Simulation summary

| Formula | Symmetry | Method | Bulk modulus [GPa] | expt. |
|---|---|---|---|---|
| double perovskite La₂MgMnO₆ | - | r2SCAN+U | 157 | - |
| Cu₅(NH₃)₄(CN)₆ | P2₁/c | r2SCAN+rVV10 | 32 | - |
| Nb-V-Ga compound Nb₁₈VGa₁₁ | C2 | r²SCAN | 178 | - |
| Bi₂₄OsAs₇S₄₈ | P1 | r2SCAN+rVV10 | 27 | - |
| ZrMnNi | Amm2 | r²SCAN | 126 | - |
| Ti2SnO6 | P-31m | r²SCAN | 222 | - |
| PbFCl-type barium bromide fluoride | - | r2SCAN+rVV10 | 45 | bulk modulus 42.5 GPa (Brillouin scattering and ultrasonic) |
| calcium iridium phosphide Ca₅Ir₁₉P₁₂ | P6̄2m | r²SCAN | 218 | - |
| lanthanum tin telluride La₄SnTe₃ | Pm3̄m | r2SCAN+rVV10 | 58 | - |
| Zn₁₅Sn₁₆BSb₃₂ | P4̄ | GGA-PBEsol | 47 | - |
| L12 Cu₃Al | Pm3̄m | r²SCAN | 152 | - |
| CuIn₃As₂Se₂ | Cmm2 | r2SCAN+rVV10 | 59 | - |
| Li-Mg-Al compound Li₃Mg₄Al₂ | P3̄m1 | r²SCAN | 40 | - |
| Y-Co-Al compound YCoAl₂ | Cmcm | r2SCAN+rVV10 | 97 | - |
| inverse spinel dimagnesium titanate | Imma | r²SCAN | 160 | Mg2TiO4 (alloy, Fd-3m): bulk modulus 175 GPa (synchrotron XRD in diamond-anvil cell to 14.9 GPa) |
| PtIn₃₂As₇P₂₄ | Cmm2 | r2SCAN+rVV10 | 67 | - |
| Sc8As3Se4 | C2/m | r²SCAN | 83 | - |
| silver mercury indium sulfide AgHg₂InS₄ | I4̄ | r2SCAN+rVV10 | 63 | - |
| scandium tin boride Sc₁₇SnB₃₆ | R3̄m | r²SCAN | 192 | - |
| V4AlGeC2 | P-6m2 | r²SCAN | 193 | - |
| Zr3Cu2Zn | Fd-3m | r²SCAN | 118 | - |
| zirconium nickel nitride Zr₃Ni₃N | Fd3̄m | r²SCAN | 186 | - |
| carbon dioxide (CO₂) | Cmce | r2SCAN+rVV10 | 11 | CO2 (Pa-3): bulk modulus 6.35 GPa (150 K, adiabatic) |
| Sr-Eu-Zn compound SrEu₂Zn | P4/mmm | r2SCAN+rVV10 | 21 | - |
| strontium aluminum tantalum oxide Sr₄AlTaO₈ | Cmmm | r²SCAN | 138 | - |
| Nb₇Si₈O₂₈(AsO₄) | Fmm2 | r²SCAN | 200 | - |
| yttrium gallium arsenide Y₂GaAs | Cmcm | r2SCAN+rVV10 | 77 | - |
| barium indium oxide Ba₅In₅O₁₂ | P1̄ | r²SCAN | 100 | - |
| Hf2AuN | P63/mmc | r²SCAN | 190 | - |
| Gd12BiTa3O28 | C2/m | r²SCAN | 138 | - |
| Ti-Re-In compound Ti₂ReIn | P4/mmm | r²SCAN | 155 | - |
| Ti6Ni16Ge7 | Fm-3m | DFT-LDA | 215 | - |